Simulation summary

Calculations on Mg12CdAgIn2 (I4/mmm, tetragonal) with MACE-MPA-0 (machine-learned potential) yield a modulus of rigidity (Hill average) of 16.14 GPa, a VRH Young's modulus of 42.51 GPa, a highest zone-center phonon frequency of the computed cell of 232.0 cm⁻¹ and a mixing energy relative to Mg6AgIn and Mg6CdIn in the P4/mmm structure of 1.979 meV/atom.
Calculations on Zn3CdS4 (P-43m, cubic) with Stillinger-Weber (force field) yield a modulus of rigidity (Hill average) of 35.67 GPa, a VRH Young's modulus of 93.93 GPa, a mixing energy relative to CdS and ZnS in the F-43m structure of 9.970 meV/atom, a VRH Poisson's ratio of 0.317, a longitudinal sound velocity v_l (polycrystalline) of 5.560 km s⁻¹ and a polycrystalline transverse sound velocity of 2.879 km s⁻¹.
Calculations on MgCdZn2O4 (Pm, monoclinic) with SevenNet-0 (machine-learned potential) yield a modulus of rigidity (Hill average) of 33.61 GPa and a VRH Young's modulus of 91.96 GPa.
Calculations on CdHgZnS3 (Imm2, orthorhombic) with PET-OMAD-S+D3(BJ) (machine-learned potential) yield a modulus of rigidity (Hill average) of 19.27 GPa and a VRH Young's modulus of 52.96 GPa.
Calculations on Bi2TeSe (P3m1, trigonal) with GFN1-xTB (tight binding) yield a modulus of rigidity (Hill average) of 17.70 GPa, a VRH Young's modulus of 48.57 GPa, an elastic constant C11 of 93.46 GPa, an elastic constant C12 of 47.01 GPa, an elastic constant C13 of 54.55 GPa and an elastic constant C33 of 74.08 GPa.
Calculations on Hf2ZrSnO8 (P1, triclinic) with MACE-MPA-0 (machine-learned potential) yield a modulus of rigidity (Hill average) of 83.42 GPa, a VRH Young's modulus of 218.3 GPa, a highest zone-center phonon frequency of the computed cell of 717.7 cm⁻¹, a VRH Poisson's ratio of 0.309, a longitudinal sound velocity v_l (polycrystalline) of 6.140 km s⁻¹ and a polycrystalline transverse sound velocity of 3.230 km s⁻¹.
Calculations on BiRuO3 (R3c) with PBEsol yield a modulus of rigidity (Hill average) of 67.24 GPa, a VRH Young's modulus of 181.5 GPa, an elastic constant C11 of 313.9 GPa, an elastic constant C12 of 215.8 GPa, an elastic constant C13 of 133.5 GPa and an elastic constant C33 of 257.2 GPa.
With MACE-MPA-0 (machine-learned potential), we obtain for HfSnS4 (Imma, orthorhombic) a modulus of rigidity (Hill average) of 23.74 GPa, a VRH Young's modulus of 60.04 GPa, a highest zone-center phonon frequency of the computed cell of 324.8 cm⁻¹, a VRH Poisson's ratio of 0.265, a longitudinal sound velocity v_l (polycrystalline) of 3.882 km s⁻¹ and a polycrystalline transverse sound velocity of 2.197 km s⁻¹.
Calculations on YScTa2O8 (P1) with MACE-MPA-0 (machine-learned potential) yield a modulus of rigidity (Hill average) of 54.28 GPa, a VRH Young's modulus of 141.2 GPa, a highest zone-center phonon frequency of the computed cell of 793.0 cm⁻¹, a VRH Poisson's ratio of 0.301, a longitudinal sound velocity v_l (polycrystalline) of 5.184 km s⁻¹ and a polycrystalline transverse sound velocity of 2.765 km s⁻¹.
With MACE-MPA-0 (machine-learned potential), we obtain for PtNiAl3 (P3m1) a modulus of rigidity (Hill average) of 75.25 GPa, a VRH Young's modulus of 192.9 GPa, an elastic constant C11 of 226.9 GPa, an elastic constant C12 of 95.38 GPa, an elastic constant C13 of 97.33 GPa and an elastic constant C33 of 304.2 GPa.
Calculations on AlAg3 (Pm-3m, cubic) with EAM (force field) yield a modulus of rigidity (Hill average) of 30.54 GPa, a VRH Young's modulus of 82.83 GPa, a ΔE_mix vs. Fm-3m Al and Fm-3m Ag of -25.02 meV/atom, a VRH Poisson's ratio of 0.356, a longitudinal sound velocity v_l (polycrystalline) of 3.979 km s⁻¹ and a polycrystalline transverse sound velocity of 1.881 km s⁻¹.
Calculations on Sn4PbGeTe6 (C2/m, monoclinic) with PET-OMat-S (machine-learned potential) yield a modulus of rigidity (Hill average) of 21.32 GPa, a VRH Young's modulus of 53.56 GPa, a highest zone-center phonon frequency of the computed cell of 131.1 cm⁻¹, a mixing energy relative to Sn2GeTe3 and Sn2PbTe3 in the P-3m1 structure of 6.350 meV/atom, a VRH Poisson's ratio of 0.256 and a longitudinal sound velocity v_l (polycrystalline) of 3.162 km s⁻¹.
Calculations on SnSi6C7 (R3m, rhombohedral) with GFN1-xTB (tight binding) yield a modulus of rigidity (Hill average) of 126.0 GPa, a VRH Young's modulus of 312.8 GPa, an elastic constant C11 of 398.1 GPa and an elastic constant C12 of 128.2 GPa.
Experimentally, MgSiN2 (Pna21) has a shear modulus of 113 GPa (powder) and a Young's modulus of 281 GPa (powder). Calculations on MgSiN2 (P3m1, trigonal) with PET-OMAD-S (machine-learned potential) yield a modulus of rigidity (Hill average) of 85.71 GPa, a VRH Young's modulus of 217.6 GPa, an elastic constant C11 of 296.9 GPa, an elastic constant C12 of 112.1 GPa, an elastic constant C13 of 69.21 GPa and an elastic constant C33 of 320.8 GPa.
Calculations on InGaS3 (Cm, monoclinic) with PET-OMat-S (machine-learned potential) yield a modulus of rigidity (Hill average) of 12.66 GPa and a VRH Young's modulus of 32.18 GPa.
Calculations on ZrHfGeSiO8 (Pmmm) with SevenNet-0 (machine-learned potential) yield a modulus of rigidity (Hill average) of 95.89 GPa, a VRH Young's modulus of 250.3 GPa, a highest zone-center phonon frequency of the computed cell of 888.0 cm⁻¹, a VRH Poisson's ratio of 0.305, a longitudinal sound velocity v_l (polycrystalline) of 7.422 km s⁻¹ and a polycrystalline transverse sound velocity of 3.931 km s⁻¹.